Simulation summary

langasite-type Ca₃Ga₃O₁₄Si₂Ta by r2SCAN+rVV10 -> a-axis length 8.067 Å, lattice parameter c 4.968 Å; vs lab value: a = 8.11, c = 4.983 Å (single crystal, single-crystal X-ray diffraction)
Ir₂S₃ (Pbcn) by r²SCAN -> a-axis length 8.507 Å, unit cell dimension b 6.030 Å, lattice parameter c 6.172 Å
α-MgH2 (P42/mnm) by GGA-PBE -> a-axis length 4.518 Å, lattice parameter c 3.012 Å; vs lab value: a = 4.501, c = 3.01 Å (α, rutile)
Li₂Mo₂O₁₁Se₂ (Pmn2₁) by r²SCAN -> a-axis length 8.288 Å, unit cell dimension b 16.690 Å, lattice parameter c 19.266 Å